Simulation summary

* Ca2LaIr in Pnma: PET-MAD-S 1.6 (machine-learned potential) average volume per atom 30 A^3/atom
* NaZn2InS4 in Cm, no. 8: DFT-PBEsol average volume per atom 22 A^3/atom
* MgHg2STeSe in Cm, no. 8: DFT-r2SCAN average volume per atom 29 A^3/atom
* Pt4Ni5 in I4/mmm: DFT-PBEsol average volume per atom 13 A^3/atom
* K2InGaTe4 in I-4: DFT-HSE06 average volume per atom 39 A^3/atom
* Ca3RhCu in Pmmn: GAM (remark: doubtful: it relaxed to a cell whose proportions differ from the given one's by over 8%) average volume per atom 27 A^3/atom
* Mn5Ge3 in Im-3m: DFT-r2SCAN (remark: doubtful) average volume per atom 15 A^3/atom
* InGa2As2Sb in I-4m2: SevenNet-l3i5 (machine-learned potential) average volume per atom 28 A^3/atom
* wurtz-stannite AgCd2GaSe4: DFT-r2SCAN average volume per atom 27 A^3/atom
* In2AlAs3 in C2, no. 5: DFT-r2SCAN average volume per atom 26 A^3/atom
* In2Al3As4Sb in Imm2, no. 44: DFT-PBEsol average volume per atom 26 A^3/atom
* erbium metal in P63/mmc, no. 194: SevenNet-l3i5 (machine-learned potential) average volume per atom 31 A^3/atom; vs measured: volume 30.64 Å³/atom (diffraction)
* Mn3Ni in P63/mmc: MEAM (force field) average volume per atom 12 A^3/atom
* Rh2ZnGe in Fm-3m, no. 225: DFT-PBEsol average volume per atom 13 A^3/atom
* Ag2HgSiOTe3 in Cm, no. 8: DFT-r2SCAN average volume per atom 28 A^3/atom
* chromium(III) oxychloride in Pmmn, no. 59: rev-vdW-DF2 average volume per atom 16 A^3/atom
* In3AlGa2As3Sb3 in P31m, no. 157: SevenNet-l3i5 (machine-learned potential) average volume per atom 30 A^3/atom
* CoPtNi4 in Cmmm, no. 65: DFT-r2SCAN average volume per atom 12 A^3/atom
* ZrRh5In4 in P4/mmm, no. 123: DFT-r2SCAN average volume per atom 17 A^3/atom
* ZrSnO4 in I41md, no. 109: DFT-HSE06 average volume per atom 12 A^3/atom
* NbW in P4/nmm, no. 129: DFT-PBEsol average volume per atom 16 A^3/atom
* MgOsO4 in Cmmm, no. 65: DFT-PBEsol average volume per atom 11 A^3/atom
* MgBeSnPbAs4 in I-4, no. 82: DFT-r2SCAN average volume per atom 25 A^3/atom
* Rb2Be8AsP5 in P2/m, no. 10: PET-MAD-S 1.6 (machine-learned potential) average volume per atom 16 A^3/atom